Computed values

* LaBiO2I2 in P4mm, sheet, 2 layers: HSE06@PBE calculated minimum vertical band gap 2.495 eV
* orthorhombic LaScO3 in Pnma, (001) surface, 8.5 Å film: PBE calculated minimum vertical band gap 3.648 eV [experimental value: bulk LaScO3 (Pnma): band gap = 6.0 eV (onset of optical conductivity)]
* (010) RuTeSe surface in Pmn2$_{1}$, 18.5 Å film: PBE (remark: doubtful: the gap is so narrow that the bands may be crossed or inverted) calculated minimum vertical band gap 0.305 eV
* (010) ferroelectric NaNO$_{2}$ surface, 5.4 Å film: PBE0@PBE calculated minimum vertical band gap 5.280 eV [experimental value: bulk NaNO2 (Imm2): optical gap = 3.14 eV (single crystal, 298 K, approximate, optical absorption edge)]
* (100) ordered ZnSe$_{0.8}$Te$_{0.2}$ surface in I-4m2, 8.3 Å film: LDA calculated minimum vertical band gap 1.670 eV
* (10-10) 4H-SiC surface, 5.3 Å film, hydrogen-capped: LDA calculated minimum vertical band gap 3.066 eV [experimental value: bulk SiC (cubic, F-43m): smallest direct gap = 6.0 eV (300 K)]
* Pb2SSe in R-3m, (11-20) surface, 8.5 Å film: HSE06 calculated minimum vertical band gap 1.828 eV [experimental value: bulk PbS0.5Se0.5 (alloy, Fm-3m): band gap = 0.33 eV (300 K)]
* SnPt$_{2}$Se$_{6}$ in C2/m, sheet, 2 layers: LDA calculated minimum vertical band gap 0.734 eV
* ordered MoTe$_{1.5}$S$_{0.5}$ in Cm, sheet, 2 layers: HSE06@PBE calculated minimum vertical band gap 1.186 eV
* thortveitite-type Mg$_{2}$As$_{2}$O$_{7}$ in C2/m: PBEsol calculated minimum vertical band gap 3.370 eV
* (11-20) ordered ZnS$_{0.5}$Te$_{0.5}$ surface in P3m1, 8.1 Å film: HSE06 calculated minimum vertical band gap 2.949 eV
* HgCd$_{2}$S$_{2}$Se in P3m1: HSE06+D3(BJ) calculated minimum vertical band gap 1.173 eV
* CdGeCl$_{6}$ in R3: HSE06@PBE calculated minimum vertical band gap 3.809 eV
* LaOI in P4/nmm: r²SCAN+D3(BJ) calculated minimum vertical band gap 3.780 eV [experimental value: optical gap = 4.82 eV (powder, diffuse reflectance edge)]
* Al2PAs in R3m, (11-20) surface, 7.9 Å film: HSEsol calculated minimum vertical band gap 2.248 eV
* Na$_{2}$Se, (110) film, about 10 Å thick, with Li for the outermost Na: HSE06@PBE calculated minimum vertical band gap 3.212 eV
* GaAl2P3 in I-4m2: LDA calculated minimum vertical band gap 1.712 eV
* thortveitite-type Cd2As2O7 in C2/m, (110) surface, 11.1 Å film: HSE06@PBE calculated minimum vertical band gap 3.745 eV
* SnOS in P213: HSEsol calculated minimum vertical band gap 1.107 eV
* (11-20) YZnPO surface in R-3m, 3.8 Å film: PBEsol calculated minimum vertical band gap 1.940 eV
* InGaSe2 in R3m, sheet, 3 layers: HSE06 calculated minimum vertical band gap 1.567 eV
* Sb2SeTe2 in Pm: HSE06@PBE (remark: doubtful: the gap is so narrow that the bands may be crossed or inverted) calculated minimum vertical band gap 0.071 eV [experimental value: Sb2SeTe2 (R-3m): band gap = 0.34 eV (296 K, optical transmission)]
* GeBiSbSe4 in R3m: HSE06 (remark: doubtful: the step to a band edge, which was taken from another method's bands, may not hold here) calculated minimum vertical band gap 0.168 eV
* (11-20) Li$_{2}$SbNbO$_{6}$ surface in R-3, 10.4 Å film: HSE06@PBE calculated minimum vertical band gap 3.945 eV
* (010) alpha-PbF$_{2}$ surface, 7.7 Å film: HSE06@PBE calculated minimum vertical band gap 5.713 eV [experimental value: bulk PbF2 (CaF2 type, Fm-3m): band gap = 5.0 eV (approximate)]
* beta-Si3N4 in P63/m, (0001) surface, 7.3 Å film: revPBE+D3(BJ) calculated minimum vertical band gap 2.003 eV [experimental value: bulk Si3N4 (c (cubic), Fd-3m): band gap = 4.8 eV]
* 2H-SnS2 in P-3m1, sheet, 3 layers: PBE+D3(BJ) calculated minimum vertical band gap 1.742 eV [experimental value: bulk SnS2 (CdI2 type, P-3m1): smallest direct gap = 2.88 eV (single crystal, forbidden direct transitions, optical absorption)]
* ordered GaTe$_{0.5}$Se$_{0.5}$ in R3m, sheet, 2 layers: PBE+D3(BJ) calculated minimum vertical band gap 0.962 eV [experimental value: GaTe0.5Se0.5 (alloy, monoclinic, C2/m): band gap = 1.8 eV (nanostructure, photoluminescence)]
* (100) o-HfO$_{2}$ surface in Pca2$_{1}$, 10.4 Å film: PW91 (remark: doubtful: the cells may differ in a second way, such as a distortion that only some of them made, so their differences needn't come from the stated change) calculated minimum vertical band gap 4.145 eV [experimental value: bulk HfO2 (monoclinic, P21/c): smallest direct gap = 5.61 eV (powder, 300 K, diffuse reflectance)]
* (100) ordered In$_{0.5}$Al$_{0.5}$N surface in Pmn2$_{1}$, 4.9 Å film: LDA calculated minimum vertical band gap 0.727 eV [experimental value: In0.5Al0.5N (alloy, wurtzite, P63mc): optical gap = 2.56 eV (film, sputtered on sapphire, degenerate n-type 10^20-10^21 cm-3, Burstein-Moss shifted)]
* NaC in I41/acd, (110) surface, 9.5 Å film: PBE0@PBE calculated minimum vertical band gap 5.332 eV
* marcasite-type OsP2 in Pnnm, (010) surface, 8.8 Å film: r2SCAN calculated minimum vertical band gap 0.784 eV